First-principles data

rhombohedral In4Ga3N6As (space group R3m, rhombohedral)
functional: DFT-PBEsol
ρ: 6.479 g/cm3
average nearest-neighbour interatomic distance: 2.070 Å
a: 3.314 Å
c lattice constant: 66.90 Å
average distance from the N site to its 4 nearest neighbors: 2.062 Å

monoclinic CaHfAg7Hg3 (space group Pm, monoclinic)
functional: MACE-MPA-0 (machine-learned potential)
average volume per atom: 20.3 Å3/atom

tetragonal nickel dioxide (space group I4/m, tetragonal)
functional: r2SCAN+rVV10
calculated bandgap: 0.71 eV

orthorhombic Y3TaO7 (space group Cmcm, orthorhombic), at p = 16 GPa
functional: DFT-PBEsol
average volume per atom: 12.0 Å3/atom
expt.: Y3TaO7 (C2221) at ambient pressure: volume = 13.17 Å³/atom (diffraction)

trigonal TaMoS3Se (space group P3m1, trigonal)
functional: PBE+D3(BJ)
average volume per atom: 18.6 Å3/atom

SiGe (space group Ama2)
functional: Tersoff (force field)
remark: without LO-TO splitting
ω_max(Γ): 497 cm⁻¹
expt.: Si0.5Ge0.5 (diamond-type random alloy, Fd-3m): highest zone-centre phonon = 490 cm⁻¹ (film, 300 K, Raman scattering)

hexagonal KCaLuH6 (space group P-6m2, hexagonal)
functional: DFT-PBEsol
CBM effective mass: 0.67 m_e

rhombohedral lanthanum gallate, R-3c before relaxation
functional: vdW-DF-cx
average volume per atom: 11.9 Å3/atom
expt.: volume = 11.91 Å³/atom (diffraction)

rhombohedral LuGa2AlO6 (space group R3, rhombohedral)
functional: DFT (r2SCAN)
average volume per atom: 10.1 Å3/atom

hexagonal ordered W0.75Mo0.25S2 (space group P-6m2, hexagonal)
functional: rVV10
elastic stiffness constant C13: 12.89 GPa
elastic stiffness constant C33: 57.08 GPa
elastic stiffness constant C44: 14.18 GPa
Poisson's ratio (Voigt–Reuss–Hill average): 0.235

monoclinic AgPSe2 (space group C2/m, monoclinic)
functional: MACE-MPA-0 (machine-learned potential)
remark: doubtful: it relaxed to a cell whose proportions differ from the given one's by over 8%
bulk modulus: 25 GPa

tetragonal BaMgVO4 (space group I4mm, tetragonal)
functional: CHGNet 0.3.0 (machine-learned potential)
remark: without LO-TO splitting
ω_max(Γ): 557 cm⁻¹

cubic HfNiGe (space group F-43m, cubic)
functional: MACE-MPA-0 (machine-learned potential)
bulk modulus: 151 GPa

hexagonal ordered FeGe0.5Si0.5 (space group P-6m2, hexagonal), biaxially strained by +3% in the (0001) plane
functional: MACE-MPA-0 (machine-learned potential)
ΔE vs. the undeformed cell: 23.48 meV atom⁻¹
direction-averaged in-plane stress σ_ip (positive for tension): 8.376 GPa

monoclinic ordered GaP0.5As0.5 (space group Cm, monoclinic), biaxially strained by -3% in the (100) plane
functional: DFT (r2SCAN)
CBM effective mass: 0.34 m_e

monoclinic Ti3Mo5CN7 (space group Cm, monoclinic), biaxially strained by +2.4% in the (010) plane
functional: PET-OMAD-S (machine-learned potential)
average volume per atom: 10.1 Å3/atom

tetragonal FePd3 (space group P4/mmm, tetragonal)
functional: revPBE
remark: not the ground state
magnetic moment per atom: 0.97 μB per atom
expt.: FePd3 (Pm-3m): saturation moment per atom = 1.1 μB (magnetic induction)

hexagonal HgCuAl2O4 (space group P-6m2, hexagonal)
functional: LAK
magnetic moment per atom: 0.04 μB per atom

trigonal YLuO3 (space group P3m1, trigonal), biaxially strained by +2.4% in the (0001) plane
functional: revTPSS
ΔE vs. the undeformed cell: 12.80 meV atom⁻¹
direction-averaged in-plane stress σ_ip (positive for tension): 6.413 GPa

Ge9Si (space group I-4m2)
functional: PBE+D3
lowest q = 0 optical phonon frequency ν_opt (minus sign if imaginary): 60.88 cm⁻¹

orthorhombic Ba3B2As4 (space group P2_12_12_1, orthorhombic)
functional: DFT (r2SCAN)
CBM effective mass: 0.71 m_e

wurtzite ZnSe (space group P63mc), +1.5% biaxial strain in the (0001) plane
functional: WC
calculated minimum vertical band gap: 0.977 eV
expt.: unstrained ZnSe (wurtzite, P63mc): band gap = 2.8 eV

rhombohedral V2CO (space group R-3m, rhombohedral), at p = 1.5 GPa
functional: DFT-PBEsol
a: 2.920 Å
c lattice constant: 14.56 Å
ρ: 6.019 g/cm3
average nearest-neighbour interatomic distance: 2.030 Å
shortest V–neighbor distance in the first coordination shell: 1.977 Å
d_max from V to its first coordination shell: 2.188 Å

monoclinic ordered GeS0.25Se0.5Te0.25 (space group Pm, monoclinic)
functional: DFT (LDA)
hole effective mass (harmonic mean over directions): 0.517 m_e